Computed values

the (0001) trigonal SnO2 surface (P3_121) (thickness t = 12.8 Å) was studied in DFT (PBEsol), where its CBM depth below vacuum equals 5.99 eV. In the lab, SnO2 (P42/mnm) shows an electron affinity of 4.8 eV.

Within DFT-LDA, a thin film exposing the (110) face of TiSnS4 (approximately 8 Å thick, indexed in the ordered unit cell, with Se on the outermost S sites) is found to have a CBM depth below vacuum of 5.76 eV.

Within r²SCAN+rVV10, a 2D sheet of W2Mo2Se6TeS (remark: doubtful) is found to have a CBM depth below vacuum of 3.84 eV.

Within HSE06@PBE, the (11-20) surface of ZnSiN2 (R3m) (4.6 Å film) is found to have a CBM depth below vacuum of 4.20 eV.

A sheet of SnPtS4 (P2/m) (1 layer) was studied in HSE06@PBE, where its CBM depth below vacuum equals 4.63 eV.

A 2D sheet of hexagonal WS2 (P6_3/mmc) (2 ML) was studied in HSE06 hybrid DFT, where its CBM depth below vacuum equals 3.73 eV. In experiments on WS2 (R3m), the electron affinity is 3.62 eV (film, 1 layer, inverse photoemission with UPS).

A 2D sheet of Bi2Te2Se was studied in DFT (PBE), where its CBM depth below vacuum equals 4.61 eV.

Within PBE0@PBE, a 2D sheet of 3R-GaSe (3 ML) is found to have a CBM depth below vacuum of 3.43 eV. Measurements on GaSe (phase not stated) find an electron affinity of 3.35 eV.

Within DFT (PBEsol), a 2D sheet of BiSb3Se2Te3S (remark: doubtful) is found to have a CBM depth below vacuum of 4.45 eV.

Within r2SCAN meta-GGA, the (110) zincblende CdSe surface (thickness t = 10.9 Å) is found to have a CBM depth below vacuum of 4.31 eV. As measured, CdSe (hexagonal, P63mc) has an electron affinity of 4.95 eV.

Within DFT (PBE), the (110) cubic Li2S surface (thickness t = 10.1 Å) is found to have a CBM depth below vacuum of 1.96 eV.

the (110) tetragonal Pb5SSe4 surface (I4/mmm) (thickness t = 12.1 Å) was studied in DFT (PBEsol), where its CBM depth below vacuum equals 3.60 eV.